Calculated properties

1. Cd2Ga2S5 (P-3m1): BEEF-vdW ΔEf -0.65 eV per atom
2. Ru4Zn2GaGe (P4/mmm): optB88-vdW ΔEf -0.07 eV per atom
3. Ti2ZnGe (I4/mmm): MACE-MPA-0 (machine-learned potential) min. optical phonon freq. at Γ (imag. as negative) 154.1 1/cm
4. silver aluminium diselenide (P3m1): LDA calculated E_gap 0.91 eV [observed: AgAlSe2 (chalcopyrite, I-42d): band gap 2.55 eV]
5. TaZrMoP3 (R3): PET-OMAD-S (machine-learned potential) bulk modulus B0 180 GPa
6. PtNi2Pb (I-4m2): LDA (VWN) calculated E_gap 0.00 eV
7. Rh2CuAl5 (Pm): LDA average DOS within approximately ±0.2 eV of the Fermi level 0.274 states/eV per atom
8. MgTe (R3m), +1% biaxial strain in the (0001) plane, other dimensions held: r2SCAN0 (remark: doubtful: the k-mesh, or the interpolation on it, may be too coarse) calculated direct gap Eg,dir 4.120 eV [observed: unstrained MgTe (F-43m): band gap 3.6 eV]
9. CuAsSe (Pnma): GGA-PBEsol V/N 21.0 A^3/atom [observed: CuAsSe (Pbcn): volume 21.29 Å³/atom (diffraction)]
10. BaSrAg (I4mm): GGA-PBEsol min. optical phonon freq. at Γ (imag. as negative) 58.87 1/cm, ρph(300 K) in the ab plane 38.94 micro-ohm cm, ρph(300 K) along c 39.54 micro-ohm cm, electron-phonon coupling strength λ 0.387, electron mean free path at 300 K 5.159 nm
11. dimanganese arsenide (P4/nmm), +1% uniaxial strain parallel to [100]: LDA average DOS within approximately ±0.2 eV of the Fermi level 0.982 states/eV per atom, spin polarisation near the Fermi level -33.84 %, largest local spin magnetic moment μ_spin 3.176 Bohr magnetons [observed: unstrained Mn2As (P4/nmm): ordered moment 3.5 μB (for Mn, neutron powder diffraction)]
12. Sr2LaAl9 (R-3m): HSE average DOS within approximately ±0.4 eV of the Fermi level 0.385 states/eV per atom
13. Pt4Ag6LiAu (I4/mmm): GGA-PBEsol (remark: without LO-TO splitting) highest phonon wavenumber at q = 0 (without LO–TO splitting) 321 1/cm
14. K2NiF4-type Rb2MgF4: MACE-MPA-0 (machine-learned potential) min. optical phonon freq. at Γ (imag. as negative) 75.78 1/cm
15. hexagonal antiperovskite Ba3NSb (P63/mmc): HSE calculated direct gap Eg,dir 1.501 eV
16. CaIn4Bi2 (C2/m): PET-MAD-S 1.6 (machine-learned potential) ΔEf -0.21 eV per atom
17. LiH3SO (C2/m): rVV10 electron effective mass m* 0.49 m₀
18. ScZn2Si (P4/mmm): PET-OMat-S (machine-learned potential) ΔEf -0.39 eV per atom
19. Zn2Hg2SeTe3 (Pmm2): GGA-PBEsol bulk modulus B0 48 GPa
20. In2H2O2SeS (Pm): DD-RSH-CAM calculated E_gap 2.62 eV
21. Ba2H3Cl (P-3m1): r²SCAN theoretical density 4.204 g/cm3, mean nearest-neighbor separation 2.742 Å, unit-cell parameter a 4.426 Å, lattice parameter c 7.290 Å, average Cl-site bond length (20 nearest neighbors) 3.761 Å
22. ZrSnPtS6 (Cm): r²SCAN electron effective mass m* 1.02 m₀
23. BaCo2F6 (P-31m), +0.8% uniaxial strain parallel to [11-20]: r²SCAN min. optical phonon freq. at Γ (imag. as negative) 70.57 1/cm
24. ZrVC (C2/m), with the lattice vectors of ZrTiC: r²SCAN calculated E_gap 0.00 eV